{"compound": "CaTiO3", "space_group": "P4mm", "method": "GGA-PBE", "remark": "doubtful", "c lattice constant [Å]": 4.520}
{"compound": "GeN₂OSi", "space_group": "No. 9", "system": "uniaxial strain ∥ [010]: +2%", "method": "GGA-PBEsol", "E_strain [meV/atom]": 2.489, "uniaxial stress σ (positive in tension) [GPa]": 3.389}
{"compound": "Cr3Ge", "space_group": "Pm-3n", "system": "+2% biaxial strain in the (001) plane, other dimensions held", "method": "PET-OMAD-S (machine-learned potential)", "E_strain [meV/atom]": 15.42, "avg. in-plane stress (+ = tension) [GPa]": 10.19}
{"compound": "ordered In₀.₂₅Ga₀.₂₅Al₀.₅N", "space_group": "No. 156", "method": "GGA-PBE", "remark": "without LO-TO splitting", "top zone-centre optical mode [cm-1]": 783}
{"compound": "WMoS2Te2", "space_group": "P3m1", "method": "PBE+D3(BJ)", "V/N [Å3/atom]": 21}
{"compound": "hafnium niobium carbide (Hf₃Nb₂C₅)", "space_group": "No. 166", "system": "P = 10 GPa", "method": "r²SCAN", "a-axis length [Å]": 3.194, "c lattice constant [Å]": 39.19, "ρ [g/cc]": 11.24, "average distance from each atom to its closest neighbor [Å]": 2.251, "shortest bond length from C to its first coordination sphere [Å]": 2.236, "maximum distance from C to its first-shell neighbors [Å]": 2.281}
{"compound": "barium titanium tin oxide (Ba₂TiSnO₆)", "space_group": "No. 123", "method": "r²SCAN", "V/N [Å3/atom]": 13}
{"compound": "ordered Mg₀.₅Zn₀.₅Te₀.₂₅Se₀.₇₅", "space_group": "No. 42", "system": "under biaxial strain of -1.5% in the (001) plane", "method": "SevenNet-0 (machine-learned potential)", "E_strain [meV/atom]": 1.918, "avg. in-plane stress (+ = tension) [GPa]": -0.779}
{"compound": "potassium lanthanum titanium oxide (KLaTi₂O₆)", "space_group": "No. 121", "system": "under biaxial strain of -1.5% in the (001) plane", "method": "GGA-PBEsol", "out-of-plane strain ε⊥ for the (001) orientation [%]": 1.225}
{"compound": "AsNaTe₂", "space_group": "No. 127", "system": "P = 1.5 GPa", "method": "SCAN", "density of states N(E) averaged over approximately EF ± 0.2 eV [states/eV per atom]": 0.597}
{"compound": "GeO₆Si₂", "space_group": "No. 21", "system": "under biaxial strain of +2% in the (100) plane", "method": "PBE+D3(BJ)", "CBM effective mass [m_0]": 0.54}
{"compound": "cubic perovskite O₃SrTi", "system": "uniaxial strain ∥ [001]: -1%", "method": "B3LYP", "computed smallest valence-to-conduction band gap at the same k-point [eV]": 3.909, "observed": "unstrained O3SrTi (perovskite, Pm-3m): smallest direct gap 3.75 eV (ellipsometry)"}
{"compound": "cubic CsF₃Pb", "space_group": "No. 221", "method": "WC", "V/N [Å3/atom]": 23, "observed": "volume 22.12 Å³/atom (diffraction)"}
{"compound": "rutile-type O₂Si", "system": "P = 8 GPa", "method": "PBE+D3(BJ)", "relative enthalpy ΔH vs. the Ibam polymorph [meV/atom]": -510.7}
{"compound": "ordered SnCd₀.₅Zn₀.₅O₂", "space_group": "No. 8", "method": "GGA-PBE", "⟨d⟩ from the Sn site to its 4 NNs [Å]": 2.465}
{"compound": "MoSeTe", "system": "two-dimensional structure", "method": "GGA-PBEsol", "average distance from each atom to its closest neighbor [Å]": 2.599, "thickness between the outermost atoms [Å]": 3.865, "a-axis length [Å]": 3.318, "length of lattice vector b [Å]": 5.732, "⟨d⟩ from the Mo site to its 6 NNs [Å]": 2.630}
{"compound": "lanthanum scandium aluminum oxide (La₂ScAlO₆)", "space_group": "No. 87", "system": "under biaxial strain of +1.5% in the (100) plane", "method": "GGA-PBE", "computed smallest valence-to-conduction band gap at the same k-point [eV]": 3.290}
{"compound": "Cu-Ni-In compound CuNi₃In₂", "space_group": "No. 187", "system": "under biaxial strain of +1% in the (0001) plane", "method": "SevenNet-l3i5 (machine-learned potential)", "E_strain [meV/atom]": 2.113, "avg. in-plane stress (+ = tension) [GPa]": 2.077}
{"compound": "chromium thallium boride (Cr₂TlB₂)", "space_group": "No. 58", "method": "GGA-PBE", "E_form [eV per atom]": 0.3}
{"compound": "calcium tin zirconium oxide (Ca₂SnZrO₆)", "space_group": "No. 225", "system": "P = 10 GPa", "method": "GGA-PBEsol", "lowest optical phonon frequency at Γ (imaginary shown as negative) [cm-1]": -258.2}
{"compound": "Ag₂FTe₂Y", "space_group": "No. 65", "method": "MACE-MPA-0 (machine-learned potential)", "V/N [Å3/atom]": 28}
{"compound": "lead tin hafnium oxide (Pb₂SnHfO₆)", "space_group": "No. 123", "system": "in the Pb₂SnTiO₆ lattice", "method": "GGA-PBEsol", "directional harmonic mean hole mass ⟨1/mh*⟩⁻¹ [m_0]": 0.451}
{"compound": "ordered Ta₀.₈Nb₀.₂C", "space_group": "No. 166", "system": "(0001)-plane biaxial strain: -1.5%, cell clamped out of plane", "method": "GGA-PBE", "density of states N(E) averaged over approximately EF ± 0.2 eV [states/eV per atom]": 0.342, "E_strain [meV/atom]": 12.48, "avg. in-plane stress (+ = tension) [GPa]": -12.15}
{"compound": "alpha-CdIn₂Se₄", "system": "under biaxial strain of +0.5% in the (001) plane", "method": "mBJ", "CBM effective mass [m_0]": 0.21, "observed": "unstrained CdIn2Se4 (α, P-42m): electron mass 0.15 m_e (300 K, thermoelectric power)"}